Calculated properties

SiGe in P63/mmc
functional: PBEsol
electronic density of states near the Fermi level (within about 0.2 eV): 0.370 states/eV per atom
mean Fermi velocity ⟨v_F⟩: 11.30 10⁵ m/s

GaAl5PAs5 in P3m1, -2.25% biaxial strain in the (0001) plane, other dimensions held
functional: GFN1-xTB (tight binding)
strain energy: 10.56 meV per atom
mean in-plane stress (negative in compression): -4.605 GPa

fcc ScH2
functional: r2SCAN
ΔH_f: -0.76 eV/atom
observed: formation enthalpy -200 kJ/mol

Ag3Al3AuSb in Pmm2
functional: PET-OMAD-S (machine-learned potential)
average volume per atom: 18.1 Å^3/atom

Ni2NCl in P-4m2
functional: MACE-MPA-0 (machine-learned potential)
remark: without LO-TO splitting
highest optical phonon frequency at Γ: 413 cm-1

Na2BiPO6 in R-3
functional: MACE-MPA-0 (machine-learned potential)
average volume per atom: 11.6 Å^3/atom

GaAl2N2Sb in P3m1
functional: HSE03
calculated E_g: 0.00 eV

B2NP in Amm2
functional: PBEsol+D3(BJ)
calculated minimum direct energy gap: 1.137 eV

WMoSe3Te in P3m1
functional: HSE03
calculated E_g: 0.96 eV

trigonal Te in P3121
functional: PET-MAD-S 1.6 (machine-learned potential)
average volume per atom: 36.5 Å^3/atom
observed: volume 33.94 Å³/atom (diffraction)

SnSi3 in P-4m2
functional: PET-MAD-S 1.6 (machine-learned potential)
elastic constant C44: 52.08 GPa
Poisson's ratio (Hill): 0.259
Vickers hardness (empirical model): 6.276 GPa
aggregate compressional wave velocity V_P: 5.967 km/s
transverse acoustic velocity v_T in polycrystalline form: 3.404 km/s
Debye temperature from elastic constants: 393.3 K

HfTiGeSi3 in C2
functional: PET-OMat-S (machine-learned potential)
lowest zone-centre optic mode frequency (negative when imaginary): 127.1 cm-1

GeSiO4 in C2221
functional: RPBE
ΔH_f: -1.89 eV/atom

Ti5Ga4 in P63/mcm, -1.6% biaxial strain in the (0001) plane
functional: PBEsol
electronic density of states near the Fermi level (within about 0.4 eV): 1.036 states/eV per atom
strain energy: 7.409 meV per atom
mean in-plane stress (negative in compression): -4.987 GPa

MgSnO2 in P3m1
functional: LDA
ΔH_f: -1.79 eV/atom

ScInGa2O6 in R3, R3 order with 50% unlike pairs
functional: RPBE
calculated E_g: 2.81 eV